Calculated properties

With QSGW with the vertex, we obtain for InSb-I an Eg (QSGW with vertex corrections) of 0.29 eV and a minimum direct band gap from QSGW with vertex corrections of 0.29 eV. As measured, it has a band gap of 0.17 eV (ZnS type, 298 K) and a band gap of 0.23 eV (zinc blende, literature experimental data extrapolated to 0 K).